First-principles data

- zinc-blende GaAs (space group F-43m), -1% (001) biaxial strain: GFN1-xTB (tight binding) cell volume per atom 24 Å³ per atom; vs measured: unstrained GaAs (F-43m): volume = 22.59 Å³/atom (diffraction)
- B2 CsBr: GGA-PBE cell volume per atom 42 Å³ per atom
- omega-phase Ti, at a pressure of 12 GPa: LAK cell volume per atom 16 Å³ per atom; vs measured: Ti (P63/mmc) at ambient pressure: volume = 17.66 Å³/atom (diffraction)
- NiMo (space group Pm-3m): optB88-vdW cell volume per atom 13 Å³ per atom
- alpha-AlLiO2, at a pressure of 1.5 GPa: rigid-ion Morse (force field) cell volume per atom 8 Å³ per atom; vs measured: AlLiO2 (P41212) at ambient pressure: volume = 10.43 Å³/atom (345 K, diffraction)
- AlGaBAs3 (space group P3m1), +1% (11-20) biaxial strain: GGA-PBEsol cell volume per atom 20 Å³ per atom
- wurtzite SiC, +4.5% (10-10) biaxial strain: Tersoff (force field) cell volume per atom 11 Å³ per atom; vs measured: unstrained SiC (P63mc): volume = 10.34 Å³/atom (diffraction)
- Ag3Pd2 (space group P-3m1): GGA-PBEsol cell volume per atom 18 Å³ per atom
- low quartz (SiO2), +0.5% (0001) biaxial strain: non-SCC DFTB (tight binding) cell volume per atom 12 Å³ per atom; vs measured: unstrained SiO2 (P3221): volume = 12.56 Å³/atom (298 K, diffraction)
- AlB2-type ZrB2 (space group P6/mmm), -1% biaxial strain in the (10-10) plane: optB86b-vdW cell volume per atom 10 Å³ per atom; vs measured: unstrained ZrB2 (P6/mmm): volume = 10.18 Å³/atom (diffraction)
- ZnCdSe2 (space group P-4m2): PBE+D3 cell volume per atom 26 Å³ per atom
- Pd (space group Fm-3m), at 20 GPa: GGA-PBE cell volume per atom 14 Å³ per atom; vs measured: Pd (Fm-3m) at ambient pressure: volume = 14.71 Å³/atom (diffraction)
- ZnTe (space group F-43m), +3% biaxial strain in the (001) plane: Stillinger-Weber (force field) cell volume per atom 29 Å³ per atom; vs measured: unstrained ZnTe (F-43m): volume = 28.22 Å³/atom (diffraction)
- rhombohedral Sb (space group R-3m), -1% (0001) biaxial strain: GGA-PBEsol cell volume per atom 30 Å³ per atom; vs measured: unstrained Sb (R-3m): volume = 30.21 Å³/atom (299 K, diffraction)
- Ruddlesden-Popper SnBa2O4 (space group I4/mmm), [001] axis strained uniaxially by +1.6%: optB88-vdW cell volume per atom 17 Å³ per atom; vs measured: unstrained SnBa2O4 (I4/mmm): volume = 16.17 Å³/atom (diffraction)
- BiAgCs2Cl6 double perovskite (space group Fm-3m): GGA-PBEsol cell volume per atom 30 Å³ per atom; vs measured: volume = 31.43 Å³/atom (293 K, diffraction)
- Be2Ge (space group Fm-3m): PET-OMAD-S (machine-learned potential) cell volume per atom 13 Å³ per atom
- Sn2Mg3S2 (space group R-3m): r²SCAN cell volume per atom 23 Å³ per atom
- Bi2Mg3 (space group C2/m): PET-OMAD-S (machine-learned potential) cell volume per atom 28 Å³ per atom
- TiZrVN3 (space group I4mm): GGA-PBEsol cell volume per atom 10 Å³ per atom
- wurtzite MgS (space group P63mc): AM05 cell volume per atom 23 Å³ per atom; vs measured: MgS (Fm-3m): volume = 17.61 Å³/atom (diffraction)
- Heusler PbPd2Y (space group Fm-3m): GGA-PBEsol cell volume per atom 20 Å³ per atom; vs measured: volume = 19.46 Å³/atom (diffraction)
- AlSrSiH (space group P3m1): PET-OMAD-S (machine-learned potential) cell volume per atom 18 Å³ per atom
- antiperovskite InSc3N (space group Pm-3m): DFT-LDA cell volume per atom 17 Å³ per atom; vs measured: volume = 17.60 Å³/atom (diffraction)
- cubic CdCsBr3: PW91 cell volume per atom 36 Å³ per atom; vs measured: volume = 30.28 Å³/atom (diffraction)
- NaNCO (space group R3m), at a pressure of 5 GPa: SCAN cell volume per atom 12 Å³ per atom; vs measured: NaNCO (R3m) at ambient pressure: volume = 13.93 Å³/atom (diffraction)
- Hf2Si (space group I4/mcm): PET-OMAD-S (machine-learned potential) cell volume per atom 18 Å³ per atom
- SnSi3 (space group Fmm2), -0.5% (001) biaxial strain: GFN1-xTB (tight binding) cell volume per atom 25 Å³ per atom
- RuO2 (space group P42/mnm): GGA-PBEsol cell volume per atom 10 Å³ per atom; vs measured: volume = 10.46 Å³/atom (diffraction)
- hcp Mg: DFT-LDA cell volume per atom 22 Å³ per atom; vs measured: volume = 23.24 Å³/atom (diffraction)
- CaCN2 (space group R-3m): PET-MAD-S 1.6 (machine-learned potential) cell volume per atom 15 Å³ per atom; vs measured: volume = 14.54 Å³/atom (diffraction)
- Zn3In2 (space group R-3m): GGA-PBE cell volume per atom 21 Å³ per atom